Computed values

Formula, Symmetry, Functional, Result, experiment
orthorhombic bismuth niobate, -, HSE06 hybrid DFT, calculated least direct gap 4.53 eV; calculated band gap with spin-orbit coupling 4.17 eV; density 7.24 g/cm³; energy above competing phases -37 meV/atom, "band gap = 3.08 eV (powder, diffuse reflectance); BiNbO4 (phase not stated): density = 7.297 g/cm³ (from XRD lattice parameters); BiNbO4 (P-1): optical gap = 3.36 eV (at an unstated temperature, by diffuse reflectance, on a polycrystal)"
Ga2Al4O9, P-3c1, HSE06 hybrid DFT, calculated least direct gap 6.68 eV, -